First-principles data

Q: What does r2SCAN give for Sn5Pb2Si3 [#44]?
A: The average volume per atom is 31.2 Å³ per atom.

Task: estimate the PET-OMat-S (machine-learned potential) result for LuAuPd4 [#216].
Answer: Hill shear modulus 49.16 GPa, Young's modulus E in the Hill approximation 131.7 GPa, elastic constant C11 190.2 GPa, elastic constant C12 109.9 GPa, elastic constant C44 56.29 GPa and ν_H 0.339

Q: What does r2SCAN give for Sn3Sb2Se6 [#162]?
A: The unit-cell parameter a is 7.065 Å, the unit-cell edge length c is 7.353 Å, the mass per unit volume is 5.609 g cm⁻³ and the ⟨d_NN⟩ is 2.930 Å.

Task: estimate the PBEsol+D3 result for C26H12S8 [#2] (remark: doubtful: the cell may not be fully relaxed).
Answer: harmonic average of the effective mass of holes over crystal directions 1.184 m₀

Task: estimate the vdW-DF result for Ge5Si8C [R3m] (-2% biaxial strain in the (0001) plane).
Answer: electronic DOS in a window of about ±0.4 eV centered on the Fermi energy 0.061 states/eV per atom, elastic strain energy 9.488 meV per atom and mean biaxial stress (tension positive) -3.736 GPa

Task: estimate the GW (G₀W₀@PBEsol) result for C8H10N2 [#14].
Answer: computed minimum direct energy gap 9.546 eV

Q: What does r2SCAN give for LaRuFeSi2 [#119]?
A: The average volume per atom is 17.1 Å³ per atom.

Q: What does LDA give for RhCu [#141] (remark: doubtful: it includes the strain energy of another functional's geometry)?
A: The formation energy per atom is 0.11 eV atom⁻¹.

Q: What does r2SCAN give for Lu5TiZn6 [#71]?
A: The magnetization M is 0.14 Bohr magnetons per atom.

Task: estimate the GFN1-xTB (tight binding) result for TiO [P-62m] (+0.75% biaxial strain in the (0001) plane).
Answer: average volume per atom 10.2 Å³ per atom
Measurements on unstrained TiO (Fm-3m) find a volume of 9.89 Å³/atom (diffraction).

Q: What does r2SCAN give for MoReS2Te2 [#44] (-0.8% biaxial strain in the (001) plane)?
A: The average volume per atom is 22.0 Å³ per atom.

Q: What does SevenNet-l3i5 (machine-learned potential) give for argentous oxide (Ag2O) [#136]?
A: The formation energy per atom is 0.03 eV atom⁻¹.
Experimentally, Ag2O (Pn-3m) has a formation enthalpy of -30.56 kJ/mol, or -0.1056 eV/atom (298 K).

Q: What does rSCAN give for Na2CuF4 [#14]?
A: The largest atomic spin magnetic moment is 0.761 μ_B.

Task: estimate the r2SCAN result for Mg2HgZnS4 [#160] (R3m order with 30% unlike pairs).
Answer: formation energy per atom -1.10 eV atom⁻¹

Q: What does r2SCAN give for Pb4SnSe3Te2 [#107] (+2% biaxial strain in the (001) plane, other dimensions held)?
A: The computed band gap E_g is 0.70 eV.

Task: estimate the PBEsol result for Cu4In2Sn [#166] (at 6 GPa).
Answer: computed band gap E_g 0.00 eV